Computed values

diamond-cubic germanium, 1.5 GPa / r2SCAN+rVV10 / calculated band-gap energy 0.5 eV
tetragonal Co2Cu (I4/mcm, no. 140) / vdW-DF-C09 / calculated band-gap energy 0.0 eV
monoclinic GeN2OSi (Cm, no. 8), -1.5% (001) biaxial strain / GLLB-SC / calculated band-gap energy 6.1 eV
monoclinic Bi4MgO12Zn (Pm, no. 6), +0.8% (001) biaxial strain / r2SCAN+D3(BJ) / calculated band-gap energy 0.4 eV
CdZnGe2O6 (R3) / HSE06+D3(BJ) / calculated band-gap energy 3.4 eV
GaAlNP (Pmc21) / HSE06@PBE / calculated band-gap energy 1.0 eV
rhombohedral AlGaLaO6Y (R3, no. 146), +1.5% (0001) biaxial strain / PBE0@PBE / calculated band-gap energy 6.5 eV
orthorhombic BiKO6Ti2 (Amm2, no. 38) / DFT-r2SCAN / calculated band-gap energy 2.9 eV [expt.: K0.5Bi0.5TiO3 (alloy, P4mm): optical gap = 3.01 eV (ceramic, direct, UV-visible)]
orthorhombic PtRe2RuSi2 (Pmn2_1, no. 31), -0.8% (010) biaxial strain / DFT-PBEsol / calculated band-gap energy 0.0 eV
rhombohedral O6SiSnZn2 (R3, no. 146) / GLLB-SC / calculated band-gap energy 4.2 eV
HfO2 (P42/nmc) / DFT-HSE06 / calculated band-gap energy 6.4 eV [expt.: HfO2 (phase not stated): band gap = 5.68 eV]
Mg3CdZn2O6 (Cm), -1.5% uniaxial strain along [010] / DFT-PBEsol / calculated band-gap energy 1.2 eV
orthorhombic BiGaNi2 (Pmn2_1, no. 31), +1.5% [001] uniaxial strain / LAK / calculated band-gap energy 0.0 eV
M-type lutetium tantalate, 5 GPa / revPBE / calculated band-gap energy 4.1 eV
hexagonal MoS2Se2W (P-6m2, no. 187) / PBE+D3(BJ) / calculated band-gap energy 0.6 eV [expt.: MoS2Se2W (alloy, P63/mmc): optical gap = 1.74 eV (nanostructure, UV-Vis absorbance)]
monoclinic HfSSnTe3 (Pm, no. 6), sheared by +4.5% between the [010] and [100] axes / rev-vdW-DF2 / calculated band-gap energy 0.0 eV
Ca2HfSnO6 (I4/m) / HSE06@PBE / calculated band-gap energy 5.6 eV
magnetite (iron(II,III) oxide) (Fd-3m, no. 227), +1.2% [111] uniaxial strain / DFT-PBE (remark: not the ground state) / calculated band-gap energy 0.0 eV
orthorhombic ordered Sc0.75In0.25N (Cmmm, no. 65) / GW (G0W0 from PBEsol) / calculated band-gap energy 1.8 eV
1T-hafnium disulfide, +1% (0001) biaxial strain / GW (G0W0 from PBE) / calculated band-gap energy 1.9 eV [expt.: HfS2 (P-3m1): band gap = 1.96 eV (n-type)]
orthorhombic ordered Si0.5Ge0.25Sn0.25 (Pmma, no. 51), +1.6% [100] uniaxial strain / revPBE / calculated band-gap energy 0.0 eV
trigonal AlB3Ga2N6 (P3m1, no. 156) / HSE06@PBE / calculated band-gap energy 4.1 eV
monoclinic ordered Sc0.8Ga0.2N (C2/m, no. 12) / DFT-PBEsol / calculated band-gap energy 0.3 eV
HfNb3Si4 (Pmmm), at 16 GPa / LDA (VWN) / calculated band-gap energy 0.0 eV